First-principles data

InGaPAs in No. 156 was studied in DFT-LDA, where its volume equals 23.5 Å³/atom.

AlIn in No. 221 was studied in GGA-PBE, where its volume equals 22.5 Å³/atom.

Experimentally, WSe2 (P63/mmc) has a volume of 20.15 Å³/atom (diffraction). 2H-WSe₂ was studied in SevenNet-l3i5+D3(BJ) (machine-learned potential), where its volume equals 20.0 Å³/atom.

PdNiSi2 in Pmn21 was studied in GGA-PBEsol, where its volume equals 13.3 Å³/atom.